DFT results

compound; symmetry; case; method; remark; highest Γ-point phonon frequency [cm^-1]; lab value
AlSb; F-43m; +3% biaxial strain in the (001) plane; PET-MAD-S 1.6 (machine-learned potential); without LO-TO splitting; 295; unstrained AlSb (F-43m): highest zone-centre phonon = 319 cm⁻¹ (infrared reststrahlen reflectivity)